Calculated properties

| Compound | Symmetry | System | Method | Remark | Result | expt. |
|---|---|---|---|---|---|---|
| Au3K3Sb2 | R-3m | uniaxially strained by +1.5% along [0001], zero transverse strain | HSE06@PBE | - | calculated smallest direct gap 1.631 eV | - |
| AlBNP | Pmm2 | - | PBE+D3(BJ) | - | formation energy -0.41 eV per atom | - |
| NaAlSSe | R3m | - | PET-MAD-S 1.6 (machine-learned potential) | - | elastic constant C44 4.91 GPa; Poisson's ratio (Hill average) 0.346 | - |
| As2MgSi | P3m1 | - | PBEsol | - | lowest optical phonon at the zone centre (negative if imaginary) 41.91 cm⁻¹ | - |
| CsCl-type CsH | - | +1.5% shear, axes [110] and [001] | r2SCAN | - | hole mass (harmonic mean over directions) 0.532 m_e | - |
| O4Pr2Zn | I4/mmm | - | CHGNet 0.3.0 (machine-learned potential) | - | volume 14.6 Å³ per atom | - |
| AgGdMnO4 | P4/nmm | - | PBE+U | - | formation energy -2.14 eV per atom | - |
| AsNb | I41md | in the unit cell of NbP | MACE-MPA-0 (machine-learned potential) | - | bulk modulus 345 GPa | AsNb (tetragonal, I41md): bulk modulus = 179.6 GPa (powder, 300 K, high-pressure XRD) |
| FeO6Sn2Ta | P4/mmm | - | PBE | not the ground state | density of states within about 0.2 eV of the Fermi level 0.299 states/eV per atom; spin polarisation near the Fermi level -47.62 %; largest spin moment on one atom 3.409 μB | - |
| Cs2LiS4V | Fddd | - | GLLB-SC | - | electron effective mass 1.81 electron masses | - |
| IO4Rb | I41/a | - | MACE-MPA-0 (machine-learned potential) | - | formation energy -0.93 eV per atom | - |
| CaI2 | - | 2D sheet | HSE06@PBE | - | ionization energy 7.36 eV | - |
| LaN | P63mc | in the unit cell of AcN | HSE06 | - | calculated smallest direct gap 2.643 eV | - |
| Hg2SSe | P3m1 | (0001) in-plane biaxial strain of -3%, no out-of-plane cell relaxation | r2SCANh | doubtful: the run may have ended in a false, metastable or unconverged electronic or spin state | calculated band gap 0.00 eV | - |
| LiCoOSe | R3m | - | PBE+U | - | lowest optical phonon at the zone centre (negative if imaginary) 197.3 cm⁻¹ | - |
| PdPt3Si4Ti4 | P-43m | - | PBEsol | - | formation energy -0.92 eV per atom | - |
| Al2CuIr | Cmme | biaxial ε_∥ = -1.2%, (010) plane | PET-OMAD-S (machine-learned potential) | - | energy relative to the unstrained cell 4.431 meV/atom; mean in-plane stress, positive in tension -4.635 GPa | - |
| Hf2O8TiV | Cm | biaxial ε_∥ = -1%, (100) plane | SevenNet-0 (machine-learned potential) | - | energy relative to the unstrained cell 1.822 meV/atom; mean in-plane stress, positive in tension -2.191 GPa | - |
| B2BaO6V | R-3 | - | r2SCAN | - | largest spin moment on one atom 1.020 μB | - |
| Fe2NiPt | Pmmm | biaxial ε_∥ = +0.8%, (010) plane | MACE-MPA-0 (machine-learned potential) | - | energy relative to the unstrained cell 1.014 meV/atom; mean in-plane stress, positive in tension 1.571 GPa | - |
| AsPSiZn | R3m | biaxial ε_∥ = -3%, (0001) plane | r2SCAN | doubtful: it includes the strain energy of another functional's geometry | energy relative to the unstrained cell 8.046 meV/atom | - |
| P2PbSi | P3m1 | biaxial ε_∥ = +0.8%, (0001) plane | PBE+D3 | - | calculated smallest direct gap 0.670 eV | - |
| manganite (HMnO2) | - | +1.5% shear, axes [100] and [010] | mBJ | - | magnetic moment 0.00 μB per atom | - |
| GeLaO8SiTa | I-4m2 | biaxial ε_∥ = -1.5%, (100) plane | PBEsol | doubtful | energy relative to the unstrained cell 8.500 meV/atom | - |
| Bi2SeTe2 | - | 2D sheet | LDA | - | calculated smallest direct gap 1.146 eV | - |
| Au4LaO8Rb | I-4 | - | MACE-MPA-0 (machine-learned potential) | - | volume 15.1 Å³ per atom | - |
| S4SeTe3Ti4 | Pm | in the unit cell of Mo4S4SeTe3 | PBE | - | density of states within about 0.4 eV of the Fermi level 0.556 states/eV per atom | - |
| N4TiZr3 | R-3m | +5.4% shear, axes [1-100] and [0001] | PBE | - | density of states within about 0.2 eV of the Fermi level 0.361 states/eV per atom; energy relative to the unstrained cell 18.58 meV/atom; shear stress 9.471 GPa | - |
| Au2PdPt | P2/m | - | rev-vdW-DF2 | - | density of states within about 0.2 eV of the Fermi level 0.640 states/eV per atom; mean Fermi velocity 4.954 10⁵ m/s | - |
| S2V | Pnnm | - | AM05 | doubtful: it includes the strain energy of another functional's geometry | formation energy -0.86 eV per atom | - |
| Na3NbSe4 | I-43m | - | PBEsol | - | hole mass (harmonic mean over directions) 0.652 m_e | - |
| Cl2KRb | P4/mmm | uniaxially strained by +1.5% along [100], zero transverse strain | PBE | - | mean distance to the nearest neighbour 3.277 Å; shortest distance from K to its first shell of neighbours 3.277 Å; longest distance from K to its first shell of neighbours 3.302 Å | - |